Relaxed structures from a DFT study of interstitial Ni in BP (F-43m)

They can include metastable forms, forms that only their symmetry keeps from distorting, and reference structures, such as a clean host or a free molecule. Many lattices were held, and may come from another functional.

A supercell with the defect (32 B, 1 Ni and 32 P atoms, charge +1, net moment 1 μB), relaxed in r2SCAN:
65
Lattice="0 9.0641 0 -9.0641 0 0 0 0 9.0641" pbc="T T T"
B -2.274 2.279 0.013
B -4.525 4.537 0.003
B -0.014 4.55 0.013
B -6.784 6.78 0.013
B -2.274 6.793 0.003
B -4.525 9.051 0.013
B -6.764 2.324 0.057
B -0.035 9.007 0.057
P -3.399 1.133 1.14
P -1.134 3.405 1.139
P -7.931 5.665 1.142
P -3.399 5.665 1.136
P -5.664 7.925 1.139
P -7.931 1.133 1.21
P -5.644 3.419 1.153
P -1.155 7.911 1.153
B -4.525 2.269 2.271
B -0.014 2.279 2.284
B -6.8 4.538 2.272
B -2.267 4.535 2.269
B -9.063 6.792 2.272
B -4.531 6.796 2.269
B -6.784 9.052 2.284
B -2.274 9.062 2.271
P -5.652 1.133 3.399
P -1.147 1.133 3.399
P -7.931 3.408 3.399
P -3.399 3.402 3.399
P -5.665 5.665 3.399
P -1.134 5.665 3.399
P -7.931 7.923 3.399
P -3.399 7.928 3.399
B -6.784 2.279 4.515
B -2.274 2.269 4.527
B -9.063 4.538 4.526
B -4.531 4.535 4.53
B -6.8 6.792 4.526
B -2.267 6.796 4.53
B -4.525 9.062 4.527
B -0.014 9.052 4.515
P -7.931 1.133 5.588
P -1.155 3.419 5.645
P -5.644 7.911 5.645
P -3.399 1.133 5.659
P -5.664 3.405 5.659
P -7.931 5.665 5.656
P -3.399 5.665 5.662
P -1.134 7.925 5.659
B -0.034 2.323 6.741
B -6.764 9.007 6.741
B -4.525 2.28 6.785
B -2.274 4.537 6.796
B -6.784 4.55 6.786
B -4.525 6.793 6.796
B -0.014 6.78 6.786
B -2.274 9.051 6.785
Ni -7.931 1.133 7.932
P -5.607 1.133 7.931
P -1.191 1.133 7.931
P -3.399 3.406 7.931
P -7.931 3.476 7.931
P -5.652 5.665 7.931
P -1.147 5.665 7.931
P -7.931 7.854 7.931
P -3.399 7.925 7.931

A supercell with the defect (108 B, 1 Ni and 108 P atoms, charge +1, net moment 1 μB), relaxed in r2SCAN:
217
Lattice="0 13.5962 0 -13.5962 0 0 0 0 13.5962" pbc="T T T"
B -4.532 0.001 -0.001
B -6.798 2.266 -0.001
B -2.276 2.281 0.015
B -9.056 4.543 0.001
B -4.534 4.535 0.001
B -0.014 4.555 0.014
B -11.329 6.801 0
B -6.794 6.8 0.001
B -2.272 6.803 0.001
B -9.058 9.06 0.001
B -4.535 9.063 0.001
B -0.001 9.061 0
B -11.316 11.308 0.014
B -6.796 11.328 0.001
B -2.274 11.32 0.001
B -9.054 13.581 0.015
B -11.293 2.324 0.057
B -0.036 13.539 0.057
P -7.927 1.134 1.14
P -3.404 1.131 1.14
P -5.666 3.4 1.134
P -1.134 3.407 1.141
P -12.462 5.675 1.141
P -7.925 5.67 1.136
P -3.402 5.667 1.135
P -10.195 7.931 1.135
P -5.665 7.931 1.135
P -1.136 7.931 1.135
P -12.465 10.187 1.141
P -7.929 10.194 1.135
P -3.406 10.192 1.136
P -10.196 12.455 1.141
P -5.665 12.462 1.134
P -12.463 1.133 1.211
P -10.174 3.422 1.157
P -1.156 12.44 1.157
B -6.796 -0.001 2.269
B -9.056 2.268 2.276
B -4.534 2.268 2.269
B -0.014 2.28 2.288
B -11.331 4.543 2.276
B -6.796 4.534 2.267
B -2.269 4.536 2.27
B -9.062 6.8 2.268
B -4.533 6.799 2.268
B -0.002 6.803 2.27
B -11.328 9.06 2.27
B -6.797 9.063 2.268
B -2.268 9.063 2.268
B -13.595 11.32 2.276
B -9.06 11.326 2.27
B -4.534 11.329 2.267
B -11.316 13.582 2.288
B -2.274 13.595 2.276
P -10.189 1.133 3.41
P -5.665 1.133 3.401
P -1.142 1.133 3.41
P -12.462 3.406 3.41
P -7.925 3.401 3.405
P -3.402 3.4 3.402
P -10.194 5.67 3.405
P -5.665 5.666 3.401
P -1.134 5.668 3.402
P -12.463 7.931 3.403
P -7.93 7.931 3.401
P -3.401 7.931 3.401
P -10.196 10.194 3.402
P -5.666 10.196 3.401
P -1.136 10.191 3.405
P -12.465 12.455 3.41
P -7.929 12.461 3.402
P -3.406 12.46 3.405
B -9.058 -0.001 4.536
B -4.535 -0.001 4.534
B -0.001 0 4.535
B -11.329 2.267 4.535
B -6.794 2.267 4.534
B -2.272 2.267 4.536
B -9.062 4.534 4.534
B -4.533 4.534 4.533
B -0.002 4.537 4.536
B -11.33 6.801 4.534
B -6.797 6.799 4.532
B -2.267 6.799 4.533
B -9.062 9.063 4.533
B -4.532 9.064 4.532
B 0 9.062 4.534
B -11.328 11.326 4.536
B -6.797 11.329 4.533
B -2.268 11.329 4.534
P -12.463 1.133 5.665
P -7.925 1.133 5.665
P -3.405 1.133 5.665
P -10.195 3.4 5.665
P -5.665 3.401 5.665
P -1.136 3.4 5.666
P -12.463 5.669 5.665
P -7.93 5.666 5.666
P -3.401 5.666 5.665
P -10.196 7.931 5.665
P -5.665 7.931 5.665
P -1.135 7.931 5.665
P -12.463 10.193 5.665
P -7.93 10.195 5.665
P -3.401 10.195 5.666
P -10.195 12.461 5.666
P -5.665 12.461 5.665
P -1.136 12.461 5.665
B -11.329 0 6.795
B -6.794 -0.001 6.796
B -2.272 -0.001 6.793
B -9.058 2.267 6.793
B -4.535 2.267 6.796
B -0.001 2.267 6.795
B -11.328 4.537 6.793
B -6.797 4.534 6.797
B -2.268 4.534 6.796
B -9.062 6.799 6.797
B -4.532 6.799 6.797
B 0 6.801 6.796
B -11.33 9.062 6.796
B -6.797 9.064 6.797
B -2.267 9.063 6.797
B -9.062 11.329 6.796
B -4.533 11.329 6.797
B -0.002 11.326 6.793
P -10.189 1.133 7.921
P -5.665 1.133 7.93
P -1.142 1.133 7.921
P -12.465 3.406 7.921
P -7.929 3.4 7.929
P -3.406 3.401 7.926
P -10.196 5.668 7.928
P -5.666 5.666 7.93
P -1.136 5.67 7.926
P -12.463 7.931 7.928
P -7.93 7.931 7.93
P -3.401 7.931 7.93
P -10.194 10.191 7.926
P -5.665 10.196 7.93
P -1.134 10.194 7.928
P -12.462 12.455 7.921
P -7.925 12.46 7.926
P -3.402 12.461 7.929
B -11.316 2.28 9.041
B -0.014 13.582 9.041
B -4.534 -0.001 9.061
B -6.796 2.268 9.061
B -2.274 2.268 9.054
B -13.595 4.543 9.053
B -9.06 4.536 9.06
B -4.534 4.534 9.062
B -11.328 6.803 9.059
B -6.797 6.799 9.062
B -2.268 6.8 9.062
B -9.062 9.063 9.062
B -4.533 9.063 9.062
B -0.002 9.06 9.059
B -11.331 11.32 9.053
B -6.796 11.329 9.062
B -2.269 11.326 9.06
B -9.056 13.595 9.054
P -12.463 1.133 10.12
P -7.927 1.131 10.191
P -3.404 1.134 10.191
P -10.196 3.407 10.189
P -5.665 3.4 10.197
P -1.156 3.422 10.174
P -12.465 5.675 10.19
P -7.929 5.667 10.196
P -3.406 5.67 10.195
P -10.195 7.931 10.196
P -5.665 7.931 10.196
P -1.136 7.931 10.196
P -12.462 10.187 10.19
P -7.925 10.192 10.195
P -3.402 10.194 10.196
P -10.174 12.44 10.174
P -5.666 12.462 10.197
P -1.134 12.455 10.189
B -6.798 0.001 11.33
B -9.054 2.281 11.315
B -4.532 2.266 11.33
B -0.036 2.324 11.272
B -6.796 4.535 11.328
B -2.274 4.543 11.328
B -11.316 4.555 11.316
B -9.058 6.803 11.329
B -4.535 6.8 11.329
B -0.001 6.801 11.329
B -11.329 9.061 11.329
B -6.794 9.063 11.329
B -2.272 9.06 11.329
B -9.056 11.32 11.328
B -4.534 11.328 11.328
B -0.014 11.308 11.316
B -11.293 13.539 11.272
B -2.276 13.581 11.315
Ni -12.463 1.133 12.463
P -10.137 1.133 12.463
P -5.665 1.133 12.463
P -1.193 1.133 12.463
P -7.927 3.405 12.465
P -3.404 3.405 12.462
P -12.463 3.477 12.463
P -10.189 5.675 12.464
P -5.665 5.667 12.463
P -1.142 5.675 12.463
P -12.463 7.931 12.463
P -7.925 7.931 12.463
P -3.405 7.931 12.463
P -10.189 10.187 12.463
P -5.665 10.195 12.463
P -1.142 10.187 12.464
P -12.463 12.385 12.463
P -7.927 12.457 12.462
P -3.404 12.457 12.465

A supercell with the defect (32 B, 1 Ni and 32 P atoms, charge +1, net moment 1 μB), relaxed in HSE06 with r2SCAN's correction to the forces for the k-mesh:
65
Lattice="0 9.0329 0 -9.0329 0 0 0 0 9.0329" pbc="T T T"
B -2.267 2.274 0.013
B -4.508 4.523 0
B -0.013 4.538 0.013
B -6.759 6.756 0.013
B -2.264 6.771 0
B -4.505 9.02 0.013
B -6.738 2.319 0.058
B -0.034 8.975 0.058
P -3.389 1.128 1.138
P -1.131 3.391 1.136
P -7.905 5.644 1.141
P -3.389 5.644 1.133
P -5.646 7.897 1.136
P -7.905 1.128 1.215
P -5.623 3.41 1.154
P -1.155 7.878 1.154
B -2.264 0 2.262
B -4.508 2.261 2.262
B -0.013 2.274 2.277
B -6.774 4.524 2.263
B -2.258 4.52 2.259
B -9.031 6.77 2.263
B -4.514 6.774 2.259
B -6.759 9.02 2.277
P -5.634 1.128 3.389
P -1.144 1.128 3.389
P -7.905 3.396 3.389
P -3.389 3.388 3.389
P -5.646 5.644 3.389
P -1.131 5.644 3.389
P -7.905 7.892 3.389
P -3.389 7.9 3.389
B -4.508 0 4.51
B -6.759 2.274 4.495
B -2.264 2.261 4.51
B -9.031 4.524 4.509
B -4.514 4.52 4.513
B -6.774 6.77 4.509
B -2.258 6.774 4.513
B -0.013 9.02 4.495
P -7.905 1.128 5.562
P -3.389 1.128 5.639
P -5.646 3.391 5.642
P -1.155 3.41 5.623
P -7.905 5.644 5.636
P -3.389 5.644 5.645
P -5.623 7.878 5.623
P -1.131 7.897 5.642
B -0.034 2.319 6.714
B -6.738 8.975 6.714
B -4.505 2.274 6.759
B -6.759 4.538 6.759
B -2.264 4.523 6.772
B -4.508 6.771 6.772
B -0.013 6.756 6.759
B -2.267 9.02 6.759
Ni -7.904 1.129 7.904
P -5.58 1.128 7.905
P -1.197 1.128 7.905
P -3.389 3.394 7.905
P -7.905 3.471 7.905
P -5.634 5.644 7.905
P -1.144 5.644 7.905
P -7.905 7.818 7.905
P -3.389 7.895 7.905

A supercell with the defect (32 B, 1 Ni and 32 P atoms, charge +1, net moment 1 μB), relaxed in PBEsol with r2SCAN's correction to the forces for the k-mesh:
65
Lattice="0 9.0421 0 -9.0421 0 0 0 0 9.0421" pbc="T T T"
B -2.281 2.27 0.016
B -4.519 4.525 0
B -0.026 4.538 0.013
B -6.774 6.771 0.005
B -2.267 6.783 -0.001
B -4.512 9.035 0.007
B -0.028 9.017 0.025
B -6.73 2.312 0.066
P -3.395 1.126 1.146
P -1.139 3.391 1.14
P -7.907 5.65 1.141
P -3.392 5.652 1.133
P -5.654 7.91 1.132
P -1.141 7.899 1.144
P -7.915 1.136 1.189
P -5.617 3.403 1.166
B -2.267 0.001 2.26
B -4.512 2.26 2.277
B -0.01 2.275 2.274
B -6.782 4.527 2.264
B -2.266 4.525 2.261
B -4.525 6.783 2.259
B -0.007 6.782 2.26
B -6.774 9.037 2.271
P -5.646 1.127 3.397
P -1.139 1.13 3.39
P -7.913 3.398 3.394
P -3.388 3.392 3.4
P -5.649 5.649 3.393
P -1.135 5.653 3.39
P -7.907 7.902 3.392
P -3.392 7.909 3.39
B -4.519 0 4.517
B -6.778 2.275 4.512
B -2.265 2.262 4.517
B -4.524 4.522 4.52
B -0.003 4.534 4.508
B -6.782 6.778 4.515
B -2.266 6.781 4.518
B -0.026 9.029 4.504
P -7.887 1.094 5.577
P -3.388 1.125 5.646
P -1.136 3.411 5.631
P -7.913 5.648 5.644
P -5.617 7.877 5.639
P -5.647 3.387 5.655
P -3.388 5.642 5.651
P -1.139 7.902 5.652
B -0.091 2.293 6.749
B -6.731 8.976 6.731
B -4.506 2.273 6.77
B -6.778 4.53 6.767
B -2.265 4.525 6.78
B -4.512 6.765 6.783
B -0.011 6.769 6.767
B -2.281 9.026 6.772
Ni -7.882 1.212 7.831
P -5.582 1.128 7.914
P -1.209 1.119 7.923
P -3.388 3.396 7.917
P -7.887 3.465 7.948
P -5.646 5.645 7.916
P -1.139 5.652 7.913
P -7.915 7.853 7.907
P -3.395 7.896 7.916

A supercell with the defect (32 B, 1 Ni and 32 P atoms, charge +1, net moment 1 μB), relaxed in PBEsol with r2SCAN's correction to the forces for the k-mesh:
65
Lattice="0 9.0421 0 -9.0421 0 0 0 0 9.0421" pbc="T T T"
B -6.732 2.311 0.048
B -2.272 2.274 0.011
B -4.513 4.529 0
B -0.011 4.536 0.011
B -6.768 6.769 0.011
B -2.266 6.777 0
B -4.507 9.031 0.011
B -0.047 8.994 0.048
P -3.392 1.129 1.141
P -1.136 3.394 1.136
P -7.913 5.65 1.141
P -3.392 5.65 1.134
P -5.649 7.906 1.136
P -7.913 1.129 1.199
P -5.632 3.41 1.152
P -1.152 7.89 1.152
B -2.266 0 2.266
B -4.513 2.264 2.266
B -0.011 2.274 2.273
B -6.779 4.529 2.266
B -2.261 4.524 2.261
B -4.518 6.781 2.261
B 0 6.777 2.266
B -6.768 9.031 2.273
P -5.643 1.129 3.392
P -1.141 1.129 3.392
P -7.913 3.398 3.392
P -3.392 3.392 3.392
P -5.65 5.65 3.392
P -1.134 5.65 3.392
P -7.913 7.902 3.392
P -3.392 7.908 3.392
B -4.513 0 4.513
B -6.768 2.274 4.506
B -2.266 2.264 4.513
B -4.518 4.524 4.518
B 0 4.529 4.513
B -6.779 6.777 4.513
B -2.261 6.781 4.518
B -0.011 9.031 4.506
P -7.913 1.129 5.585
P -3.392 1.129 5.644
P -5.649 3.394 5.648
P -1.152 3.41 5.633
P -7.913 5.65 5.644
P -3.392 5.65 5.65
P -5.632 7.89 5.633
P -1.136 7.906 5.648
B -0.047 2.311 6.731
B -6.732 8.994 6.731
B -4.507 2.274 6.768
B -6.768 4.536 6.768
B -2.266 4.529 6.779
B -4.513 6.777 6.779
B -0.011 6.769 6.768
B -2.272 9.031 6.768
Ni -7.912 1.13 7.912
P -5.586 1.129 7.913
P -1.198 1.129 7.913
P -3.392 3.398 7.913
P -7.913 3.457 7.913
P -5.643 5.65 7.913
P -1.141 5.65 7.913
P -7.913 7.843 7.913
P -3.392 7.902 7.913
